Calculated properties

When the point defect Te_Sb in InAlAsSb (space group #156) (site fraction 1/9) is calculated with DFT (LDA), the energy of substitution is -0.02 eV.

When the (100) surface of Ir4Pd (space group #12) (11.9-Å-thick slab) is calculated with DFT-PBE, the mean density of states in a window of roughly ±0.2 eV centred on EF is 1.193 states/eV per atom.

We ran DFT-PBEsol on the (010) surface of CuSc (space group Cmcm) (4.9 Å film) and found that its γ_surf is 1.30 J m⁻².

When the (100) surface of Si5C3Ge2 (space group #5) (7.6-Å-thick slab) is calculated with DFT-PBEsol, the average nearest-neighbor distance ⟨dNN⟩ is 1.971 Å, the slab thickness d between the centres of the outermost atoms is 6.658 Å and the shortest interatomic distance is 1.788 Å.

We ran DFT-PBE on Mg2SnSiO6 (space group #146) and found that its mixing enthalpy with respect to R-3 MgSiO3 and R-3 MgSnO3 is 34.91 meV/atom.

When ordered W0.5Mo0.5O3 (space group #35) is calculated with DFT-PBEsol (remark: doubtful), the mean electronic dielectric constant ε∞ is 6.117 and the orientationally averaged refractive index in the long-wavelength limit is 2.473.

When a sheet of Pb2SeSO6 is calculated with DFT-PBE, the conduction-band effective mass is 0.98 m₀.

When the point defect Ni_Cu in stannite-type CuZn2InSe4 (site fraction 1/4) is calculated with DFT-PBE, the lattice parameter a is 5.807 Å, the lattice constant c is 11.62 Å, the ⟨d⟩ from the doped site to its 4 NNs is 2.387 Å and the change in average atomic volume is -0.178 %.

We ran PBE+D3(BJ) on a 2D slab of Janus PtSSe (space group #156) (1-layer slab) (remark: doubtful) and found that its ionization potential is 6.32 eV.

When the point defect v_W^0 in a sheet of ordered Mo0.5W0.5S2 (36-site supercell) is calculated with DFT-PBE, the calculated largest energy gap near the Fermi level is 0.792 eV and the calculated E_gap (HOMO-LUMO) is 0.135 eV.

When ScOs2 (space group P63/mmc) is calculated with DFT-PBE, the mean density of states in a window of roughly ±0.4 eV centred on EF is 0.915 states/eV per atom.

When the (100) surface of Ga2PAs (space group Pmn21) (5.9 Å film) is calculated with DFT-PBEsol, the γ_surf is 0.82 J m⁻².

When a 2D slab of HfSnS3Se (space group #8) (1-layer slab) is calculated with vdW-DF-cx (remark: doubtful), the ionization potential is 6.33 eV.

When the point defect Zn_Mg^0 in ordered Mg0.5Zn0.5O (space group #166) (pure-element reservoirs, 28-atom supercell) is calculated with DFT (LDA) (remark: doubtful: it includes the strain energy of another functional's geometry), the defect formation energy is 2.90 eV.

When α-Li2O is calculated with DFT-PBEsol, the atomic volume is 8.3 A^3/atom. In experiments on it, the volume is 8.26 Å³/atom (diffraction).

When spinel ZnSc2Se4 is calculated with PET-OMat-S (machine-learned potential), the E_form is -1.40 eV atom⁻¹.

We ran DFT-PBEsol on the (10-10) surface of wurtzite Si0.5Ge0.5 (space group #186) (13.5 Å layer with hydrogen surface passivation) and found that its electron affinity (EA) is 3.67 eV.

When the point defect Si_W in HfWO4 (space group #65) (site fraction 1/4) is calculated with DFT-PBE, the mean density of states in a window of roughly ±0.4 eV centred on EF is 0.484 states/eV per atom.

We ran DFT-PBEsol on the (010) surface of ordered Hf0.5Zr0.5O2 (space group #11) (3.6-Å-thick slab) and found that its ionization potential is 6.26 eV.

When the (010) surface of Ag2CuSn (space group P21/m) (6.9 Å film) is calculated with rev-vdW-DF2 (remark: doubtful: it includes the strain energy of another functional's geometry), the γ_surf is 0.74 J m⁻².

We ran DFT-PBE on Sn4S7O (space group #1) and found that its atomic volume is 21.7 A^3/atom.

We ran DFT-r2SCAN on the point defect v_Hf^0 in ordered Hf0.4Zr0.6N (space group #12) (pure-element reservoirs, 30-atom supercell) (remark: doubtful: it includes the strain energy of another functional's geometry) and found that its defect formation energy is 2.09 eV.

We ran MACE-MPA-0 (machine-learned potential) on Sc8AlInN10 (space group #2) and found that its E_form is -1.63 eV atom⁻¹.

We ran DFT-PBEsol on a slab cut parallel to the (10-10) plane of Mg2ZnO3 (~10 Å thick ({211} of the parent cubic lattice), outermost Mg replaced by Ca) and found that its calculated electronic band gap is 0.62 eV.

We ran rev-vdW-DF2 on the (10-10) surface of TiNb3Ru6Al2 (space group #164) (3.8-Å-thick slab) and found that its calculated electronic band gap is 0.00 eV.

When the point defect In_Pb in tetragonal perovskite PbTiO3 (doped with 25% indium) is calculated with DFT-HSE06 (remark: doubtful), the calculated largest energy gap near the Fermi level is 1.136 eV.

When the (110) surface of zinc-blende HgSe (space group #216) (13.1-Å-thick slab) is calculated with optB88-vdW, the calculated direct band gap is 0.220 eV. Experimentally, bulk HgSe (F-43m) has a band gap of 0.0 eV (zero-gap material).

We ran DFT-PBEsol on Hg substituting for Al (site 3 of 4) in GaAl2N3 (space group P3m1) (1 in 16) (remark: doubtful) and found that its total spin magnetic moment of the cell is 1 μB.

When the point defect Sn_Bi in BiBr3 (space group #12) (site fraction 1/8) is calculated with rev-vdW-DF2, the calculated largest energy gap near the Fermi level is 1.533 eV and the calculated E_gap (HOMO-LUMO) is 0.115 eV.

When the point defect v_Mg^0 (site 1 of 2) in ordered Mg0.75Zn0.25O (space group #187) (32-site supercell) is calculated with DFT-PBE, the mean radial displacement of the defect's first coordination shell (positive outward) is 0.162 Å and the maximum host-atom displacement is 0.215 Å.

When Au4PbSiP4 (space group #38) is calculated with DFT (LDA), the E_form is -0.03 eV atom⁻¹.

When the (001) surface of ZrS (space group #129) (16.1-Å-thick slab) is calculated with DFT (LDA), the γ_surf is 0.52 J m⁻².